{"formula": "B27 FeB", "case": "(001) surface plane, 4.0 Å thin film", "xc": "LDA", "net magnetization [μB/atom]": 1.01}
{"formula": "Ag", "case": "(0001) film, about 7 Å thick, with Cu for the outermost Ag", "xc": "r2SCAN+SOC", "N(E) within ~0.2 eV of E_F [states/eV per atom]": 0.335}
{"formula": "orthorhombic CsSi", "sg": "Cmcm", "case": "(001) surface plane, 9.7 Å thin film", "xc": "SevenNet-0 (machine-learned potential)", "γ_surf [J/m²]": 0.32}
{"formula": "zinc blende Si0.5Ge0.5", "xc": "GW (G0W0@PBE)", "calculated energy gap [eV]": 1.02, "expt.": "Si0.5Ge0.5 (alloy, amorphous): optical gap 1.45 eV (film, hydrogenated a-Si,Ge:H, about 50 at.% Ge, glow discharge, Tauc plot)"}
{"formula": "trigonal HfTiSSe3", "sg": "P3m1", "xc": "PBE+D3(BJ)", "lattice parameter along the a axis [angstrom]": 3.576, "unit-cell edge length c [angstrom]": 11.79}
{"formula": "tetragonal RuIr", "sg": "P4/mmm", "case": "(110) surface plane, 5.7 Å thin film", "xc": "PBE", "E_vac − E_F [eV]": 5.12}
{"formula": "monoclinic ZnSiO3", "sg": "C2/m", "case": "(100) surface plane, 19.9 Å thin film", "xc": "revPBE", "ionisation energy [eV]": 6.14}
{"formula": "orthorhombic Ag2GeS3", "sg": "Cmc2_1", "case": "(010) surface plane, 7.0 Å thin film", "xc": "PBEsol", "ionisation energy [eV]": 5.71}
{"formula": "orthorhombic MgSeO4", "sg": "Cmcm", "xc": "rSCAN", "calculated energy gap [eV]": 3.51}
{"formula": "tetragonal Sn2TiO4", "sg": "P4_2/mbc", "xc": "revTPSS", "calculated largest gap near E_F [eV]": 1.066, "calculated electronic gap between occupied and empty levels [eV]": 1.066, "expt.": "band gap 1.5 eV (powder, surface photovoltage spectroscopy)"}
{"formula": "monoclinic YLuCl6", "sg": "C2", "case": "2D slab, number of layers: 3", "xc": "vdW-DF-cx", "electron affinity [eV]": 3.34}
{"formula": "vacancy-ordered double perovskite Rb2TeCl6", "sg": "Fm-3m", "case": "neutral v_Cl, 36-atom cell, chemical potentials of the pure elements", "xc": "TPSS", "remark": "doubtful: it includes the strain energy of another functional's geometry", "ΔE_f [eV]": 1.70}
{"formula": "trigonal MgCd3Zn2Te6", "sg": "P3m1", "case": "neutral v_Te (site 4 of 6), 36-atom cell, chemical potentials of the pure elements", "xc": "PBE+D3", "remark": "doubtful: it includes the strain energy of another functional's geometry", "ΔE_f [eV]": 1.87}
{"formula": "body-centered cubic K", "case": "(001) surface plane, 15.6 Å thin film", "xc": "LDA", "remark": "doubtful: the k-mesh, or the interpolation on it, may be too coarse", "N(E) within ~0.2 eV of E_F [states/eV per atom]": 0.950}
{"formula": "rhombohedral BaCP2", "sg": "R-3m", "case": "(10-10) surface plane, 9.0 Å thin film", "xc": "HSE06@PBE", "calculated energy gap [eV]": 1.41}
{"formula": "trigonal In2CS", "sg": "P3m1", "case": "(11-20) surface plane, 5.7 Å thin film", "xc": "HSE03", "calculated energy gap [eV]": 0.70}
{"formula": "MgWO4", "sg": "I41/amd", "case": "(110) surface, 7.1 Å film", "xc": "PBEsol", "ionisation energy [eV]": 7.21}
{"formula": "tetragonal CSi3", "sg": "P-4m2", "case": "P_Si (next to 2 C), 1 out of 24", "xc": "PBEsol", "N(E) within ~0.4 eV of E_F [states/eV per atom]": 0.141}
{"formula": "tetragonal HfGeO4", "sg": "I4_1/a", "case": "(001) surface plane, 5.3 Å thin film", "xc": "r2SCAN", "electron affinity [eV]": 3.61}
{"formula": "ZnIn2S4", "case": "neutral v_In (4-fold site) in a sheet, calculated in a cell of 28 atoms", "xc": "r2SCAN+D3(BJ)", "remark": "doubtful", "E_vac − E_F [eV]": 7.02}
{"formula": "trigonal AuPdSn2", "sg": "P-3m1", "case": "(11-20) surface plane, 4.2 Å thin film", "xc": "PBE", "mean nearest-neighbour (NN) spacing [angstrom]": 2.728, "slab thickness between the outermost nuclei [angstrom]": 2.954, "closest atom–atom distance [angstrom]": 2.706}
{"formula": "monoclinic ZrS2", "sg": "P2_1/c", "case": "(001) surface plane, 9.3 Å thin film", "xc": "PBEsol", "electron affinity [eV]": 4.34}
{"formula": "fluorite-type LuH2", "sg": "Fm-3m", "xc": "LDA", "N(E) within ~0.4 eV of E_F [states/eV per atom]": 0.200}
{"formula": "monoclinic MgSiO3", "sg": "C2/m", "case": "neutral v_Si, calculated in a cell of 30 atoms", "xc": "PBE", "remark": "doubtful: the moment doesn't fit the electron count, so bands are partly filled on this k-mesh", "total spin magnetic moment of the cell [Bohr magnetons]": 2.346, "maximum atom-resolved spin moment [Bohr magnetons]": 0.864}